Computed values

We ran DFT (PBE) on a 2D sheet of diantimony triselenide (Sb$_{2}$Se$_{3}$) and found that its electron affinity (EA) is 4.45 eV.

When cubic barium zirconium oxide [Pm$\bar{3}$m, No. 221] (under an applied pressure of 4 GPa) is calculated with DFT (r2SCAN), the bulk modulus B$_{0}$ is 181 GPa.

We ran SevenNet-0 (machine-learned potential) on LiBGeO4 [I-4] (-1.2% biaxial strain in the (001) plane) (remark: without LO-TO splitting) and found that its top zone-centre optical mode is 865 cm^-1.

We ran DFT (PBE) on TaNb2TiCo8 [P3m1] (+0.5% uniaxial strain along [0001]) and found that its net magnetization is 0.32 Bohr magnetons per atom.

When orthorhombic HfPtSi [Pnma, No. 62] (-1.5% [001] uniaxial strain) is calculated with DFT (PBEsol), the strain energy is 3.537 meV atom⁻¹ and the stress along the uniaxial loading direction (positive for tension) is -4.745 GPa.

When Pd2Pt3Ni3 [Pmmm] is calculated with DFT (PBEsol), the net magnetization is 0.43 Bohr magnetons per atom.

When tetragonal ordered Hf$_{0.5}$Zr$_{0.5}$O$_{2}$ [P$\bar{4}$m2, No. 115] (under an applied pressure of 6 GPa) is calculated with DFT (PBE), the ΔV/V$_{0}$ is -3.226 %.

When WSTe [R3m] is calculated with HSE06@PBE, the computed direct band gap is 2.175 eV.

When orthorhombic ordered HgS$_{0.8}$Se$_{0.2}$ [Imm2, No. 44] is calculated with SevenNet-0+D3(BJ) (machine-learned potential) (remark: without LO-TO splitting), the top zone-centre optical mode is 269 cm^-1.

We ran r²SCANh on ScInN2 [P-6m2] (+2.4% uniaxial strain along [0001]) and found that its computed E$_{g}$ is 1.40 eV.

In experiments on In0.5Al0.5N (alloy, wurtzite, P63mc), the optical gap is 2.56 eV (film, sputtered on sapphire, degenerate n-type 10^20-10^21 cm-3, Burstein-Moss shifted). When tetragonal ordered In$_{0.5}$Al$_{0.5}$N [I$\bar{4}$2d, No. 122] is calculated with GW (G₀W₀@PBE), the computed E$_{g}$ is 2.39 eV.

We ran DFT (r2SCAN) on orthorhombic GeHf$_{2}$O$_{8}$Zr [C222, No. 21] and found that its computed direct band gap is 4.596 eV.

Measurements on unstrained CdTe (F-43m) find a volume of 34.01 Å³/atom (diffraction). When cinnabar-type CdTe [P3121] (+1.5% biaxial strain in the (0001) plane) is calculated with MACE-MPA-0 (machine-learned potential), the atomic volume is 32.7 Å^3/atom.

When tetragonal O$_{2}$SnZn [P4mm, No. 99] is calculated with PBE+D3(BJ)+U, the computed E$_{g}$ is 1.58 eV.

We ran DFT (PBEsol) on trigonal Ge$_{3}$Pt$_{2}$ [P$\bar{3}$m1, No. 164] and found that its electronic density of states near the Fermi level (within about 0.2 eV) is 0.486 states/eV per atom.

When rhombohedral AsBInP [R3m, No. 160] is calculated with PET-MAD-S 1.6 (machine-learned potential), the atomic volume is 18.8 Å^3/atom.

When cubic cesium silicofluoride (Cs$_{2}$SiF$_{6}$) [Fm$\bar{3}$m, No. 225] (-2% [111] uniaxial strain) is calculated with hybrid DFT (HSE06), the computed E$_{g}$ is 9.45 eV.

When hexagonal C$_{3}$HfV$_{4}$ [P6$_{3}$/mmc, No. 194] (under an applied pressure of 7.5 GPa) is calculated with SCAN, the electronic density of states near the Fermi level (within about 0.4 eV) is 0.634 states/eV per atom.

When orthorhombic ordered In$_{0.5}$Al$_{0.5}$As$_{0.25}$Sb$_{0.75}$ [Pmm2, No. 25] is calculated with hybrid DFT (HSE06), the computed direct band gap is 0.984 eV.

We ran DFT-LDA on hexagonal Au$_{3}$Sn [P$\bar{6}$m2, No. 187] and found that its electronic density of states near the Fermi level (within about 0.2 eV) is 0.315 states/eV per atom and its mean carrier speed at the Fermi energy is 11.35 10⁵ m/s.

When orthorhombic ordered Zr$_{0.25}$Ti$_{0.75}$N [Cmmm, No. 65] is calculated with DFT (PBE), the atomic volume is 10.3 Å^3/atom.

We ran rev-vdW-DF2 on monoclinic Br$_{4}$CrFe [Cm, No. 8] and found that its electronic density of states near the Fermi level (within about 0.2 eV) is 0.733 states/eV per atom, its spin polarization ratio near the Fermi energy is -41.05 % and its maximum local spin moment is 3.615 μ_B.

In experiments on BaCu2S2 (I4/mmm), a = 3.907, c = 12.648 Å (film, grazing-incidence X-ray diffraction). When BaCu2S2 [I4/mmm] (+1% uniaxial strain along [100]) is calculated with DFT (PBEsol), the c-axis lattice parameter is 12.36 Å, the calculated density is 5.933 g cm⁻³, the nearest-neighbor distance averaged over all atoms is 2.534 Å, the min. S–1NN distance is 2.361 Å, the d$_{max}$ from S to its first coordination shell is 2.372 Å and the mean lateral strain ε$_{lat}$ is -0.231 %.

We ran DFT (PBE) on CaVO2Se [Amm2] and found that its calculated density is 4.208 g cm⁻³, its nearest-neighbor distance averaged over all atoms is 2.131 Å, its lattice constant a is 5.081 Å, its unit cell dimension b is 5.593 Å, its c-axis lattice parameter is 5.609 Å and its average of the 2 shortest interatomic distances from the V site is 1.760 Å.